ordered In0.5Al0.5P (#156), biaxial ε∥ = -1%, (11-20) plane
functional: GGA-PBEsol
lowest optical-branch frequency at the BZ center (negative for an imaginary mode): 69.33 cm⁻¹
average high-frequency dielectric constant: 9.319
polarization-averaged long-wavelength refractive index: 3.053
observed: In0.5Al0.5P (alloy, F-43m): refractive index = 2.9251 (film, at 1735.21 nm, spectroscopic ellipsometry at 1.735 µm)